* Al4 Co3 Pt1 [P4/mmm]: r2SCAN unit-cell edge length a 2.801 Å, c 12.27 Å, ρ 8.277 g/cm3, mean nearest-neighbour distance 2.479 Å, minimum first-shell distance around Pt 2.681 Å, maximum distance from Pt to its first-shell neighbors 2.801 Å
* HfPdNiAl [P-6m2]: SevenNet-0 (machine-learned potential) arithmetic mean of the Voigt and Reuss shear moduli 39.82 GPa, Young's modulus (Voigt–Reuss–Hill average) 110.2 GPa, relative energy vs. the P3̄m1 polymorph 12.59 meV atom⁻¹, Poisson's ratio (Voigt–Reuss–Hill average) 0.384, v_L (polycrystal) 4.678 km/s, speed of sound (shear waves, polycrystal) 2.028 km/s
* N3 Sc1 Sn2 [P3̄m1]: PET-OMAD-S (machine-learned potential) ΔH_f -0.33 eV per atom
* Mn4 Si7 [P4̄c2]: PBEsol theoretical lowest direct band-gap energy E_dir 0.806 eV [expt.: Mn4 Si7 (P-4c2): smallest direct gap 0.9 eV (film, optical absorption)]
* Mn1 Ni5 P1 [P4/mmm]: MACE-MPA-0 (machine-learned potential) (remark: without LO-TO splitting) ω_max(Γ) 377 cm⁻¹
* Ga2 Ni2 Sr1 [I4/mmm]: PBEsol DOS within ~0.2 eV of E_F 0.727 states/eV per atom
* BeHg4S5 [R3m]: mBEEF (remark: doubtful: it includes the strain energy of another functional's geometry) ΔH_f -0.26 eV per atom
* Se6 Ti2 Zr1 [C2/m], +2% biaxial strain parallel to (001): rev-vdW-DF2 cell volume per atom 24.1 Å^3/atom